Formula	Symmetry	Method	Remark	Average volume per atom [Å3/atom]	experiment
Sr5Ca	No. 59	r2SCAN+rVV10	-	53.3	-
CdSbO3	No. 146	HSE06	-	13.6	-
Zr3PtPd2Zn3	No. 189	GGA-PBEsol	-	16.9	-
Ti2CoPd	Cmmm	HSE12	-	13.9	-
CsHg2GaSe4	No. 23	PET-OMat-S (machine-learned potential)	-	35.2	-
Pd4Au3Sn2	No. 12	PET-OMat-S (machine-learned potential)	-	17.5	-
Al2MoW4	No. 166	HSE06	-	15.6	-
Mn3Fe	I4/mmm	GGA-PBEsol	doubtful	10.5	-
Ti2VSi2Ge	No. 65	TM	-	14.1	-
ScPtZn	No. 189	r2SCAN+D3(BJ)-ATM	-	17.1	-
Hf2Ru6C	No. 225	GGA-PBEsol	-	13.8	-
Cu3SbTe4	No. 31	r²SCAN	-	27.8	-
YPt2GaSi	No. 129	r²SCAN	-	17.7	-
Sr2TaNbN2O4	No. 79	MS-B86bl	-	13.7	-
La2Cu3Pd3Ni4	No. 65	GGA-PBEsol	-	15.4	-
Ba2Na2SeSF2	Imma	GGA-PBEsol	-	22.8	-
RhPt2Pd8	No. 12	r²SCAN	-	14.9	-
Rh5Al	No. 123	PET-OMat-S (machine-learned potential)	-	13.9	-
YAg2In	Fm-3m	GGA-PBEsol	-	20.3	volume 20.66 Å³/atom (diffraction)
Zn4STe3	No. 8	GGA-PBEsol	-	25.7	-
NaBaSr3Ta3O12	No. 166	GGA-PBEsol	-	13.5	-
Hf3Ti2C2N3	No. 44	r²SCAN	-	11.2	-
Ca2GeAs2	No. 36	MACE-MPA-0 (machine-learned potential)	-	24.7	-
BaSrO4	Cmmm	r²SCAN	-	15.4	-
IrNiO4	No. 13	r²SCAN	doubtful	9.9	-
MoCoNi2	No. 63	EAM (force field)	doubtful: it relaxed to a cell whose proportions differ from the given one's by over 8%	12.1	-
tetragonal barium titanate	-	vdW-DF3-opt1	-	12.8	volume 12.86 Å³/atom (diffraction)
Au2Cu3InSn6	No. 164	PET-OMat-S (machine-learned potential)	-	22.4	-
Ta2Ti3NbMo10	No. 38	GGA-PBEsol	-	15.7	-
La2Ga2Te2SeS	Pm	PET-MAD-S 1.6+D3(BJ) (machine-learned potential)	-	26.8	-
SrGaTaO5	C2/c	GGA-PBEsol	-	13.6	-
Hg2SeTe	No. 43	optPBE-vdW	-	34.3	-